Calculated properties

Task: estimate the PBE result for the potassium lanthanum titanium oxide KLaTi$_2$O$_6$ (space group Amm2) (+2% [001] uniaxial strain, lateral dimensions fixed).
Answer: ⟨d$_{NN}$⟩ 2.056 angstrom, shortest Ti–X distance (X in the first shell) 1.876 angstrom and maximum distance from Ti to its first-shell neighbors 2.150 angstrom

Measurements on unstrained PSe3Sn (P21/c) find a volume of 25.25 Å³/atom (diffraction).
Task: estimate the PET-MAD-S 1.6 (machine-learned potential) result for PSe$_3$Sn (space group P2$_1$/c) (uniaxial [100] strain of -1%).
Answer: volume per atom 27 A^3/atom

Task: estimate the r2SCAN result for MgGeN2 (space group P3m1) (+3% uniaxial strain along [0001]).
Answer: volume per atom 12 A^3/atom

Q: What does CHGNet 0.3.0+D3(BJ) (machine-learned potential) give for the potassium phosphide K$_3$P (space group P6$_3$/mmc)?
A: The lowest optical phonon frequency at Γ (imaginary shown as negative) is 35.27 cm^-1.

Task: estimate the r2SCAN+rVV10 result for the cadmium tin sulfide CdSn$_5$S$_6$ (space group Pm).
Answer: shortest S–X distance (X in the first shell) 2.559 angstrom and maximum distance from S to its first-shell neighbors 3.248 angstrom

Task: estimate the rVV10 result for Mo$_4$S$_3$Te$_5$ (space group Cm) (uniaxial [010] strain of -2.4%).
Answer: harmonic average of the effective mass of holes over crystal directions 1.403 m₀, E$_{strain}$ 6.058 meV/atom and uniaxial stress σ (positive in tension) -3.466 GPa

Q: What does PBE give for the Ir-Cu-Al compound IrCu$_3$Al$_8$ (space group C2)?
A: The formation energy from the elements is -0.3 eV per atom.

Q: What does SevenNet-0 (machine-learned potential) give for monoclinic HfO$_2$ ((001) in-plane biaxial strain of +1.5%)?
A: The E$_{strain}$ is 6.352 meV/atom and the direction-averaged in-plane stress σ$_{ip}$ (positive for tension) is 5.742 GPa.

Task: estimate the PET-OMat-S (machine-learned potential) result for Fe3Ni4 (space group C2/m).
Answer: volume per atom 11 A^3/atom

Measurements on unstrained WO3 (P21/c) find a smallest direct gap of 3.5 eV (direct optical gap, photoelectrochemical).
Task: estimate the GW (G0W0 from PBE) result for the tungsten oxide WO$_3$ (space group Pm-3m) ((110) in-plane biaxial strain of -0.75%).
Answer: computed lowest direct band-gap energy E$_{dir}$ 2.037 eV

Q: What does vdW-DF-C09 give for HfPtTe4 (space group P2/m)?
A: The volume per atom is 28 A^3/atom.

Q: What does PET-OMAD-S (machine-learned potential) give for the Mg-Ag-Cu compound MgAgCu (space group Imma) (uniaxial [010] strain of -2%)?
A: The E$_{strain}$ is 2.168 meV/atom and the uniaxial stress σ (positive in tension) is -2.198 GPa.

Q: What does LDA give for AsIn$_3$PSb (space group P3m1)?
A: The volume per atom is 29 A^3/atom.

Task: estimate the PBE result for the Mn-Co-Pt compound Mn$_3$Co$_3$Pt$_2$ (space group P4mm) ((001) in-plane biaxial strain of +2%) (remark: not the ground state; doubtful).
Answer: E$_{strain}$ 3.963 meV/atom

Task: estimate the r2SCAN+rVV10 result for the strontium hafnium titanium oxide Sr$_2$HfTiO$_6$ (space group Pmm2).
Answer: electron band mass 1.33 m₀

Task: estimate the PBE0@PBE result for the cadmium mercury sulfide CdHgS$_2$ (space group P3m1) ((0001) in-plane biaxial strain of +1.5%).
Answer: computed band gap 1.8 eV

Task: estimate the SevenNet-0 (machine-learned potential) result for Li6Hf2S7 (space group C2/c).
Answer: Hill shear modulus 24.61 GPa, Young's modulus (Voigt–Reuss–Hill average) 62.43 GPa, ν (Hill average) 0.268, longitudinal wave velocity of the polycrystalline aggregate 4.564 km s⁻¹, transverse sound velocity v$_t$ of the polycrystalline aggregate 2.568 km s⁻¹ and Debye temperature from elastic wave velocities 321.8 K

Task: estimate the MACE-MPA-0 (machine-learned potential) result for the Pd-Ni compound PdNi$_7$ (space group P2/m) ((001) in-plane biaxial strain of +1.5%).
Answer: volume per atom 12 A^3/atom

Task: estimate the LAK result for the lithium calcium iodide Li$_2$CaI$_4$ (space group P-42m) (remark: doubtful: it includes the strain energy of another functional's geometry).
Answer: formation energy from the elements -1.6 eV per atom

Task: estimate the PBEsol result for Al$_2$B$_2$N$_3$P (space group Cm).
Answer: computed band gap 0.0 eV

Q: What does PBE give for Li2MgSi2O6 (space group R-3)?
A: The harmonic average of the effective mass of holes over crystal directions is 2.721 m₀.

Q: What does PBE+D3(BJ) give for HfZrBr4Cl4 (space group P2) (+3% uniaxial strain along [100], other dimensions held)?
A: The E$_{strain}$ is 2.475 meV/atom and the uniaxial stress σ (positive in tension) is 0.954 GPa.

Q: What does PBE give for a sheet of BiSb5Te9?
A: The valence band maximum below the vacuum level is 5.1 eV.

Task: estimate the LDA result for the Fe-Co-Ni compound FeCo$_2$Ni (space group Cmmm) ((001) in-plane biaxial strain of -1.5%).
Answer: D(E) averaged from about 0.2 eV below to about 0.2 eV above E$_F$ 0.944 states/eV per atom, average Fermi velocity 2.929 10⁵ m/s, spin polarisation in the vicinity of the Fermi level -69.17 % and largest local magnetic moment (spin contribution) 2.684 μ_B